Simulation summary

crystal & space group & measured & method & result \\
\hline
MoP & P-6m2 & volume 14.35 Å³/atom (diffraction) & r2SCAN & atomic volume 14.4 Å3/atom \\
InRbTe2 & C2/c & - & HSE06 & calculated E_g (direct) 2.21 eV \\